Simulation summary

formula, symmetry, system, functional, remark, result, observed
PtGd₂Dy, Pnma, -, PBE+U, 4f levels left out, "calculated band gap on the k-point mesh, which may exceed the true gap (0 if below 0.1 eV) 0.00 eV", -
BN, Fmm2, "+2% uniaxial strain along [010], other dimensions held", rev-vdW-DF2, -, calculated E_g^dir 4.504 eV, "BN (hexagonal (layered), P63/mmc): smallest direct gap 6.42 eV (film, 300 K, photocurrent excitation spectroscopy)"
Al₇CoW₄, Imm2, on the lattice of Ti4CoAl7, DFT-LDA, -, N(E) within ~0.4 eV of E_F 0.727 states/eV per atom, -
PdNi₃Ge₄, Pm, +3% shear strain between [001] and [010], GGA-PBEsol, -, average distance from each atom to its closest neighbor 2.361 Å; min. Ge–1NN distance 2.300 Å; longest center-to-vertex distance in the Ge coordination polyhedron 2.849 Å, -
scandia, Pna2₁, -, r2SCAN meta-GGA, -, a 5.404 Å; b 9.172 Å; c 9.941 Å; D_calc 3.718 g/cc; average distance from each atom to its closest neighbor 2.011 Å; min. NN distance for Sc 1.960 Å, "Sc2O3 (cubic, Ia-3): density 3.91 g/cm³ (single crystal)"
SnGe₂N₄, Pm, -, MACE-MPA-0 (machine-learned potential), -, softest optical mode frequency at q = 0 (negative if unstable) 71.57 cm^-1, -
Ga₂B₃P₅, Imm2, -, MACE-MPA-0 (machine-learned potential), -, elastic Debye temperature θ_D 516.6 K, -
Cu₆AgCo, P4/mmm, "-3% biaxial strain in the (001) plane, other dimensions held", GGA-PBE, -, average distance from each atom to its closest neighbor 2.504 Å; min. Ag–1NN distance 2.541 Å; longest center-to-vertex distance in the Ag coordination polyhedron 2.634 Å, -